First-principles data

DFT-HSE06 predicts that cesium tin telluride (Cs₄Sn₂Te₇) (space group C2/c, no. 15) has a computed minimum direct band gap of 1.94 eV.

DFT-HSE06 predicts that O₃PbTe (space group R3c, no. 161) has a computed minimum direct band gap of 2.85 eV.

DFT-HSE06 predicts that Cs2ThO3 (space group C2/m) has a computed minimum direct band gap of 4.42 eV.

DFT-HSE06 gives tetragonal O₃PbTi (space group P4mm, no. 99) a computed minimum direct band gap of 3.57 eV.

DFT-HSE06 gives Ba2BeF6 (space group Fm-3m) a computed minimum direct band gap of 8.93 eV, a calculated density of 5.29 g cm⁻³ and an energy above the lowest-energy combination of other phases of 158 meV per atom.

DFT-r2SCAN gives ReSSe (space group F4̄3m, no. 216) a computed minimum direct band gap of 1.20 eV. Experiment gives ReSSe (alloy, P-1) an optical gap of 1.39 eV (exciton peak in optical absorption).

DFT-HSE06 gives lutetium mercury sulfide (Lu₂HgS₄) (space group Fd3̄m, no. 227) a computed minimum direct band gap of 1.22 eV.

DFT-HSE06 gives cesium lithium zirconium telluride (Cs₂Li₂ZrTe₄) (space group C2/m, no. 12) a computed minimum direct band gap of 1.00 eV.

DFT-HSE06 predicts that lanthanum tungsten nitride (LaWN₃) (space group Pna2₁, no. 33) has a computed minimum direct band gap of 1.46 eV. In experiments on LaWN3 (R3c), the smallest direct gap is 2.2 eV (powder).

DFT-HSE06 predicts that sodium nickel telluride (Na₂NiTe₂) (space group Cmc2₁, no. 36) has a computed minimum direct band gap of 1.93 eV.

DFT-HSE06 predicts that Cs3GaF6 (space group I4/m) has a computed minimum direct band gap of 8.36 eV.

DFT-HSE06 predicts that Br₂Cd₃Se₂ (space group P4̄m2, no. 115) has a computed minimum direct band gap of 2.28 eV.

DFT-HSE06 gives O₄SiZn₂ (space group I4̄2m, no. 121) a computed minimum direct band gap of 5.18 eV. In experiments on O4SiZn2 (willemite, R-3), the band gap is 5.4 eV.

DFT-HSE06 predicts that PbCl2-type S₂Th has a computed minimum direct band gap of 1.76 eV.

DFT-HSE06 predicts that SrBe2As2 (space group P-3m1) has a computed minimum direct band gap of 1.70 eV.

DFT-HSE06 gives Ba₂O₆SbTa (space group R3, no. 146) a computed minimum direct band gap of 3.86 eV.

DFT-HSE06 predicts that LiF (space group R3m) has a computed minimum direct band gap of 10.05 eV. As measured, LiF (Fm-3m) has a band gap of 13.6 eV (direct, at zone centre).

DFT-HSE06 predicts that S₄SbTl (space group P4/nbm, no. 125) has a computed minimum direct band gap of 1.17 eV.

DFT-HSE06 predicts that FO₄STl₃ (space group P4̄3m, no. 215) has a computed minimum direct band gap of 4.22 eV.

DFT-HSE06 predicts that BrSbSn (space group P3m1, no. 156) has a computed minimum direct band gap of 1.70 eV.

DFT-HSE06 gives cesium potassium gold antimonide (Cs₂KAu₃Sb₂) (space group R3̄m, no. 166) a computed minimum direct band gap of 1.88 eV.

HSE06+D3 predicts that ordered InAs₀.₅P₀.₅ (space group P3m1, no. 156) has a computed minimum direct band gap of 0.97 eV, a calculated density of 5.35 g cm⁻³ and an energy above the lowest-energy combination of other phases of 14 meV per atom.

DFT-HSE06 gives lanthanum bismuth oxide (La₃BiO₆) (space group P3̄m1, no. 164) a computed minimum direct band gap of 3.78 eV, a bandgap calculated with spin–orbit coupling (SOC) of 3.11 eV, a calculated density of 7.48 g cm⁻³ and an energy above the lowest-energy combination of other phases of 68 meV per atom.

DFT-HSE06 gives potassium zinc tin selenide (K₂ZnSnSe₄) (space group I4̄, no. 82) a computed minimum direct band gap of 2.31 eV.